First-principles data

With HSE06 hybrid DFT, we obtain for intermetallic Ta5V (space group Cmmm, no. 65) an atomic volume of 17.4 Å³ per atom.
Calculations on germanium (space group P-62m, no. 189) with PET-OMAD-S (machine-learned potential) (remark: doubtful: it relaxed to a cell whose proportions differ from the given one's by over 8%) yield an atomic volume of 18.3 Å³ per atom. In the lab, Ge (Fd-3m) shows a volume of 22.63 Å³/atom (298 K, diffraction).
Calculations on Sr2YAgSe4 (space group P2/m) with r²SCAN+SOC yield an atomic volume of 27.3 Å³ per atom.
With HSE06 hybrid DFT, we obtain for intermetallic EuScZn4 (space group Pmmm, no. 47) an atomic volume of 20.2 Å³ per atom.